Simulation summary

Compound & Space group & System & measured & Theory & Cell volume per atom [Å³ per atom] \\
\hline
L12 titanium trialuminide & Pm$\bar{3}$m & +0.75% isotropic strain within the (001) plane & - & WC & 15.5 \\
GeF$_{4}$ (germanium tetrafluoride) & C2/c & - & GeF4 (I-43m): volume = 16.50 Å³/atom (diffraction) & HSE06+D3 & 15.7 \\
Cd$_{3}$Zn$_{4}$SSe$_{6}$ & Cm & under uniaxial strain of +1.5% in the [010] direction & - & DFT-HSE06 & 25.1 \\
Hf$_{4}$CrCN$_{4}$ & I4mm & - & - & MS0 & 11.2 \\